Computed values

GGA-PBE gives ZrPtSi₂ (Pmn2₁) a calculated band gap of 0.00 eV.
PW91 gives the (101) surface of TlSe-type TlInTe2 (I4/mcm) (8.1 Å film) an ionization energy of 4.59 eV.
GGA-PBEsol gives AlGaB₂P₄ (P4̄2m) an energy of formation of -0.22 eV/atom.
r2SCAN+rVV10 predicts that a sheet of Ge2SSe (Pmc21) (2 layers) (remark: doubtful) has an ionization energy of 4.76 eV. When Ge2SSe (alloy, Pnma) is measured, the ionisation energy is 5.6 eV (XPS).
PBE+D3(BJ) predicts that a sheet of VPt3Se8 (P-3m1) (1 layer) has a work function of 5.26 eV.
GGA-PBE predicts that the (010) surface plane of Sr₄In₂PN (Amm2) (7.9 Å thick layer) has a surface energy of 0.55 J/m2.
LDA gives the point defect V_Se⁰ in Ga₄TeSeS₂ (R3m) (32-atom simulation cell) a net spin moment of the cell of 0.000 μB and a largest spin moment on one atom of 0.000 μB.
GGA-PBEsol predicts that the (100) surface plane of CoNiCu (Imm2) (3.7 Å thick layer) has a density of states within about 0.2 eV of the Fermi level of 1.325 states/eV per atom, a spin polarisation near the Fermi level of -74.96 % and a largest spin moment on one atom of 1.902 μB.
r²SCAN predicts that the (010) surface plane of LiCoF₄ (P2₁/c) (9.6 Å thick layer) (remark: not the ground state) has a surface energy of 0.55 J/m2.
optB88-vdW gives the point defect Ge_Al (site 1 of 2) in Ga₂AlAs₃ (P1) (1 of 4 replaced) (remark: doubtful: it includes the strain energy of another functional's geometry) a substitution energy of 1.75 eV.
r2SCAN+D3(BJ) gives an atomically thin sheet of romarchite (stannous oxide) (3-layer) an electron affinity of 3.78 eV. As measured, SnO (P4/nmm) has an electron affinity of 3.8 eV (printed film about 4 nm thick, UPS).
PBEsol+U predicts that CuZn2As2O8 (P-1) has a net moment of 0.08 μB/atom.